Crystal, Symmetry, Case, measured, Theory, Remark, Result
triclinic BaCdAs2O7, "P-1, #2", -, -, r²SCAN, -, mean phonon frequency (Ba) 96 cm-1; mean phonon frequency (Cd) 118 cm-1; mean phonon frequency (As) 322 cm-1; mean phonon frequency (O) 445 cm-1
T1-Mo5Si3, -, absolute temperature 600 K, -, r²SCAN, "metallic, and in good metals electrons carry most of the heat; by r2SCAN, their part is 17 W/(m K) at 300 K; the lattice part leaves out scattering by electrons, so may be too high", lattice thermal conductivity (a) 7.0 W/(m K); lattice thermal conductivity (b) 7.0 W/(m K); lattice thermal conductivity (c) 8.8 W/(m K)
HfO2, Pca21, -, -, r²SCAN, signs depend on the cell's orientation, piezoelectric stress coefficient (e15) 0.29 C/m²; piezoelectric stress coefficient (e24) -0.64 C/m²; piezoelectric stress coefficient (e31) 1.83 C/m²; piezoelectric stress coefficient (e32) 1.46 C/m²; piezoelectric stress coefficient (e33) 1.29 C/m²
monoclinic Ba3La2(CO3)5F2, "C2/m, #12", -, -, r²SCAN, -, "rms displacement at 298 K (F, a) 0.131 Å; rms displacement at 298 K (F, b) 0.148 Å; rms displacement at 298 K (F, c) 0.100 Å"
Sc3O2F5, Pnma, at 600 K, -, r²SCAN, -, median free path (heat carriers) 5.1 nm; median speed (heat carriers) 3.6 km/s; median lifetime (heat carriers) 1.3 ps
hexagonal La4MnSi3O13, "P6_3, #173", -, -, r2SCAN+U, -, highest phonon frequency 1016 cm-1; mean phonon frequency 394 cm-1; Debye temperature of the mean phonon frequency 756 K; widest phonon gap 277 cm-1; zero point energy 73.3 meV/atom; isochoric specific heat at 298 K 0.425 J/(g K)
hexagonal rubidium arsenide Rb3As, "P6_3/mmc, #194", n-type carriers, -, r2SCAN + SOC, "The undoped crystal's own electrons and holes change the coefficient by 10 μV/K or more up to 10¹⁸ per cm³ at 300 K, up to 10¹⁹ at 600 K and up to 10¹⁹ at 900 K, and the second set's often at heavier doping and lower temperature too. Those values hang on the gap, and on giving electrons and holes the same relaxation time. r2SCAN usually makes a gap too narrow. HSE06 gives these bands a gap of 0.39 eV", Seebeck coefficient at 300 K (doping 1e+18 per cm³) -230 μV/K; Seebeck coefficient at 300 K (doping 1e+19 per cm³) -96 μV/K; Seebeck coefficient at 300 K (doping 1e+20 per cm³) -30 μV/K
hexagonal cesium niobium bromide Cs3Nb2Br9, "P6_3/mmc, #194", absolute temperature 300 K, -, r2SCAN+rVV10, -, median free path (heat carriers) 12 nm; median speed (heat carriers) 1.3 km/s; median lifetime (heat carriers) 7.5 ps
molybdenite (MoS2), "P6_3/mmc, #194", -, "electronic permittivity = 6.2 (single crystal, along c, oscillator fit to polarized infrared reflectance), static permittivity = 15.4 (2H, in the basal plane, infrared reflectivity)", r²SCAN, -, mean electronic permittivity 11.70; mean static permittivity 11.8; mean polar phonon 50 meV; mean phonon 37 meV
trigonal calcium cadmium arsenide CaCd2As2, "P-3m1, #164", -, -, r²SCAN, -, strongest infrared line 166 cm-1; strongest infrared line's intensity 1116 km/mol; total infrared intensity 1720 km/mol; highest polar longitudinal frequency 217 cm-1
CoTiTeO6, P-31c, at 600 K, -, r2SCAN+U, -, cubic forces at classical thermal displacements percent of harmonic 18; four phonon percent of heat carrying phonons scattering 10; tunnelling percent of conductivity 16
orthorhombic molybdenum nickel boride Mo3NiB3, "Cmcm, #63", -, -, r²SCAN, -, resistivity at 300 K (a) 29 μΩ cm; resistivity at 300 K (b) 21 μΩ cm; resistivity at 300 K (c) 22 μΩ cm
tetragonal niobium phosphide NbP, "I4_1md, #109", n-type carriers, -, r2SCAN + SOC, "The undoped crystal's own electrons and holes change the coefficient by 10 μV/K or more up to 10²⁰ per cm³ at 300 K, up to 10²¹ at 600 K and up to 10²¹ at 900 K, and the second set's often at heavier doping and lower temperature too. Those values hang on the overlap, and on giving electrons and holes the same relaxation time. r2SCAN can close a real gap. HSE06 gives these bands no gap", Seebeck coefficient at 900 K (doping 1e+18 per cm³) -13 μV/K; Seebeck coefficient at 900 K (doping 1e+19 per cm³) -14 μV/K; Seebeck coefficient at 900 K (doping 1e+20 per cm³) -28 μV/K; Seebeck coefficient at 900 K (doping 1e+21 per cm³) -87 μV/K
monoclinic lutetium bismuth oxide LuBiO4, "C2/c, #15", -, -, r²SCAN, -, mean on site force constant (Lu) 209 N/m; mean on site force constant (Bi) 423 N/m; mean on site force constant (O) 184 N/m
monoclinic NbS2Cl2, "C2/m, #12", absolute temperature 300 K, -, r2SCAN+rVV10, -, lattice thermal conductivity within one 100 nm grain (a) 4.8 W/(m K); lattice thermal conductivity within one 100 nm grain (b) 7.1 W/(m K); lattice thermal conductivity within one 100 nm grain (c) 1.2 W/(m K)
Zn4Se3S, P-43m, at 300 K, -, r²SCAN, -, cubic forces at classical thermal displacements percent of harmonic 20; four phonon percent of heat carrying phonons scattering 14; tunnelling percent of conductivity 2